First-principles data

scandium nickel iodide (Sc7NiI12) (No. 148); B1WC (remark: doubtful); computed widest gap near the Fermi level 1.086 eV
potassium beryllium phosphide (K4BeP2) (No. 166), Ge atom occupying a P lattice site (Ge_P), site fraction 1/14; HSE06 (remark: doubtful); computed widest gap near the Fermi level 0.817 eV
YTiSi2O7 (No. 5), neutral missing O atom (v_O) (site 4 of 4), 33-atom simulation cell; r2SCAN0; computed widest gap near the Fermi level 4.213 eV; computed gap between filled and empty levels 4.213 eV; net spin moment of the cell 3 μB; largest spin moment on one atom 0.794 μB
PbCl2-type CaF2, Pb atom occupying a Ca lattice site (Pb_Ca), site fraction 1/8; HSE06; computed widest gap near the Fermi level 7.420 eV; computed gap between filled and empty levels 7.420 eV; vs expt.: undoped CaF2 (Fm-3m): band gap = 12.1 eV
TlSe-type In0.5Ga0.5Te (No. 140), S atom occupying a Te lattice site (S_Te), doped with 6.25% sulfur; HSE06; computed widest gap near the Fermi level 0.210 eV; computed gap between filled and empty levels 0.210 eV
cristobalite-type PNO (No. 24); r2SCAN+rVV10; computed widest gap near the Fermi level 5.714 eV; computed gap between filled and empty levels 5.714 eV
Fr2AsP2 (No. 69), neutral missing Fr atom (v_Fr) (8-fold site), 30-atom simulation cell; HSE06; computed widest gap near the Fermi level 0.987 eV; net spin moment of the cell 1 μB; largest spin moment on one atom 0.058 μB
lanthanum molybdenum oxide (La2MoO6) (No. 142), W atom occupying a Mo lattice site (W_Mo), site fraction 1/4; rVV10; computed widest gap near the Fermi level 2.711 eV; computed gap between filled and empty levels 2.711 eV; vs expt.: La2MoO6 (I41/acd): optical gap = 3.65 eV (at an unstated temperature, by reflection spectroscopy, on a powder)
beryllium cadmium zinc sulfide (Be3CdZn3S7) (No. 160); PBEsol0; computed widest gap near the Fermi level 3.570 eV; computed gap between filled and empty levels 3.570 eV
langasite-type Ba3Fe3Si2TaO14, neutral Ta antisite on the Si site (Ta_Si), 46-atom simulation cell; HSE06 (remark: not the ground state); computed widest gap near the Fermi level 2.595 eV; computed gap between filled and empty levels 0.585 eV; net spin moment of the cell 29 μB; largest spin moment on one atom 3.976 μB
Ca2GeS4 (No. 4), N atom occupying a S lattice site (N_S) (site 3 of 4), site fraction 1/16; GW (G0W0 from r2SCAN); computed widest gap near the Fermi level 2.575 eV; computed gap between filled and empty levels 2.575 eV
ordered AlP0.2Sb0.8 (No. 82); HISS; computed widest gap near the Fermi level 2.028 eV; computed gap between filled and empty levels 2.028 eV
CuBC4N4 (No. 215); HSE06; computed widest gap near the Fermi level 4.831 eV; computed gap between filled and empty levels 4.831 eV
Hf2SnGeO8 (Cmm2), neutral Ge-on-Sn antisite, 48-atom cell; PBEsol; computed widest gap near the Fermi level 2.321 eV; computed gap between filled and empty levels 2.321 eV
potassium gold selenide (KAuSe) (No. 63), Hg atom occupying an Au lattice site (Hg_Au), site fraction 1/8; mBEEF; computed widest gap near the Fermi level 0.731 eV; computed gap between filled and empty levels 0.413 eV
stannite Cu2CdSnSe4, Fe atom occupying a Sn lattice site (Fe_Sn), site fraction 1/4; HSE06; computed widest gap near the Fermi level 0.615 eV; computed gap between filled and empty levels 0.000 eV; net spin moment of the cell 4 μB; largest spin moment on one atom 3.770 μB; vs expt.: undoped Cu2CdSnSe4 (stannite, I-42m): band gap = 0.9 eV (298 K)
Y2Sc3InN6 (C2), As substituting for N (site 1 of 3), 1 in 18; HSE06; computed widest gap near the Fermi level 1.309 eV; computed gap between filled and empty levels 1.309 eV
zinc tungsten oxide (ZnWO4) (No. 13), Fe atom occupying a Zn lattice site (Fe_Zn), site fraction 1/4; HSE06; computed widest gap near the Fermi level 2.259 eV; computed gap between filled and empty levels 2.259 eV; net spin moment of the cell 4 μB; largest spin moment on one atom 3.599 μB
YPS (No. 62); HSE06; computed widest gap near the Fermi level 0.925 eV; computed gap between filled and empty levels 0.925 eV
ordered RuAs1.5P0.5 (No. 6), Bi atom occupying a P lattice site (Bi_P), site fraction 1/4; PBE0+SOC; computed widest gap near the Fermi level 1.466 eV; computed gap between filled and empty levels 1.466 eV
TiRuAl2 (F-43m); LAK; computed widest gap near the Fermi level 0.678 eV; computed gap between filled and empty levels 0.678 eV
Ca3N2 (R-3c), Bi substituting for Ca, 1 in 18; DD-RSH-CAM; computed widest gap near the Fermi level 1.161 eV; computed gap between filled and empty levels 1.161 eV; net spin moment of the cell 1 μB; largest spin moment on one atom 0.189 μB; vs expt.: undoped Ca3N2 (α, anti-bixbyite, Ia-3): band gap = 1.55 eV
hafnium zirconium titanium selenide (HfZr2TiSe8) (No. 156), Te atom occupying a Se lattice site (Te_Se) (site 7 of 8), site fraction 1/32; HSE06+D3(BJ); computed widest gap near the Fermi level 0.316 eV; computed gap between filled and empty levels 0.316 eV
hafnium zirconium titanium oxide (HfZr2TiO8) (No. 12), neutral missing O atom (v_O) (next to 1 Hf, 1 Ti and 1 Zr), 36-atom simulation cell; r2SCAN+rVV10; computed widest gap near the Fermi level 2.702 eV; computed gap between filled and empty levels 0.324 eV